Within DFT (PBEsol), Si8 V1 W3 (space group C2/m, #12) is found to have a near-Fermi-level density of states (DOS, window half-width ≈ 0.4 eV) of 0.244 states/eV per atom. K1 La1 Nb1 O6 Ti1 (space group F-43m, #216) was studied in vdW-DF-C09, where its near-Fermi-level density of states (DOS, window half-width ≈ 0.2 eV) equals 0.208 states/eV per atom. Within PBE+D2, α-Si3N4 (space group P31c) (remark: doubtful: it includes the strain energy of another functional's geometry) is found to have a formation energy of -1.19 eV/atom. Experiment gives it a formation enthalpy of -828.7 kJ/mol (powder, 298.15 K, fluorine combustion calorimetry). Within HSE06@PBE, PbSi2N4 (space group Cc) is found to have a calculated smallest valence-to-conduction band gap at the same k-point of 2.158 eV. BiSbSe3 (space group Pmc21) was studied in SCAN, where its calculated electronic band gap equals 0.90 eV. Within PET-MAD-S 1.6 (machine-learned potential), ordered PbSn2Se1.5Te1.5 (space group P2/m, #10) (biaxially strained by -3.6% in the (001) plane) is found to have a strain energy of 13.80 meV/atom and an average in-plane stress (tensile positive) of -2.009 GPa. Within r2SCAN meta-GGA, B2 RbBr is found to have a mean atomic volume of 35.2 Å³ per atom. Experiment gives RbBr (Fm-3m) a volume of 40.65 Å³/atom (diffraction). Al1 Ti1 (space group P-6m2, #187) ((0001) in-plane biaxial strain of +3%, no out-of-plane cell relaxation) was studied in DFT (PBE) (remark: without LO-TO splitting), where its ω_max(Γ) equals 318 cm⁻¹. 2H-GaSb was studied in DFT (PBEsol), where its compression modulus equals 50 GPa. Experiment gives GaSb (beta-Sn type) a bulk modulus of 58.8 GPa (high-pressure phase, extrapolated to zero pressure, EDXD). Within PBE+D3(BJ), Al2 B1 Ga1 N4 (space group P-6m2, #187) (4 GPa) is found to have an a-axis lattice constant of 3.039 Å, a cell parameter along the c axis of 10.92 Å, a density ρ of 3.620 g/cc, an average nearest-neighbor distance ⟨dNN⟩ of 1.755 Å, a shortest center-to-vertex distance in the Al coordination polyhedron of 1.755 Å and a longest Al–neighbour distance in the first coordination sphere of 1.755 Å. Ag2 I3 Tl1 (space group Cmcm, #63) was studied in DFT (PBEsol) (remark: without LO-TO splitting), where its ω_max(Γ) equals 170 cm⁻¹. ordered BaZr0.5Ti0.5O3 (space group P4/mmm, #123) (+3% strain applied along the [001] axis) was studied in r2SCAN+rVV10 (remark: doubtful), where its electron effective mass m* equals 0.73 m_e.